Computed values

CuSe (#129)
functional: rev-vdW-DF2
formation energy: -0.08 eV atom⁻¹
lab value: CuSe (P63/mmc): formation enthalpy -39.6 kJ/mol, or -0.205 eV per atom (at 298 K, by calorimetry)

Ag₅NiSn₂ (#6), biaxially strained by -0.5% in the (100) plane
functional: SevenNet-0 (machine-learned potential)
volume per atom: 18.3 Å³ per atom

ordered In₀.₅Ga₀.₅As₀.₅Sb₀.₅ (#25), under an applied pressure of 2 GPa
functional: vdW-DF-cx
volume per atom: 23.0 Å³ per atom

ordered Mg₂Sn₀.₅Si₀.₅O₄ (#216)
functional: r²SCAN
formation energy: -2.77 eV atom⁻¹

ordered Mg₀.₅Zn₀.₅O (#123)
functional: r²SCAN
volume per atom: 9.5 Å³ per atom

LiCaGa (#187), at the lattice parameters of LiCaSn
functional: r²SCAN
remark: without LO-TO splitting
highest optical phonon frequency at Γ: 312 cm^-1

NbRuCoAl (#99), under uniaxial strain of +2% in the [001] direction, other dimensions fixed
functional: GGA-PBE
average DOS within approximately ±0.2 eV of the Fermi level: 0.809 states/eV per atom
mean Fermi speed: 2.639 10⁵ m/s
strain energy per atom: 5.959 meV atom⁻¹
tension-positive uniaxial stress: 6.199 GPa

PtCu4 (Immm)
functional: EAM (force field)
remark: doubtful: it relaxed to a cell whose proportions differ from the given one's by over 8%
volume per atom: 11.9 Å³ per atom